Calculated properties

Within r²SCAN, CuNbO3 (C2/m) (-1.5% biaxial strain in the (100) plane) (remark: doubtful) is found to have a low-frequency dielectric constant of 18.9.
Cu<sub>2</sub>AlGaI<sub>8</sub> (C2) was studied in GGA-PBEsol, where its low-frequency dielectric constant equals 6.2.
Within GGA-PBEsol, Cs<sub>2</sub>HgSnS<sub>4</sub> (C2) is found to have a low-frequency dielectric constant of 12.5.
Within GGA-PBEsol, ZnGa4P4S (R3m) (+1.5% biaxial strain in the (11-20) plane, other dimensions held) is found to have a low-frequency dielectric constant of 12.5.
rubidium hafnium chloride (P-3m1) was studied in GGA-PBEsol, where its low-frequency dielectric constant equals 9.6.
Within GGA-PBEsol, scheelite-type barium molybdate (-0.75% biaxial strain in the (001) plane) is found to have a low-frequency dielectric constant of 10.1. Experimentally, unstrained BaMoO4 (I41/a) has a static permittivity of 8.6 (polycrystal, microwave dielectric measurement).
silver aluminum sulfide (P6<sub>3</sub>/mmc) was studied in r2SCAN+D4, where its low-frequency dielectric constant equals 9.4.
Al$_4$GaInP$_6$ (P3m1) was studied in GGA-PBEsol (remark: doubtful), where its low-frequency dielectric constant equals 11.4.
Within r²SCAN, SrN3F (P21/m) is found to have a low-frequency dielectric constant of 6.9.
Within r²SCAN, Ag2ZnSnS4 (Pc) (remark: doubtful) is found to have a low-frequency dielectric constant of 9.3.
AuScO<sub>2</sub> (R-3m) was studied in GGA-PBEsol, where its low-frequency dielectric constant equals 15.2.
HfTeH2 (R3m) was studied in GGA-PBEsol (remark: doubtful), where its low-frequency dielectric constant equals 37.4.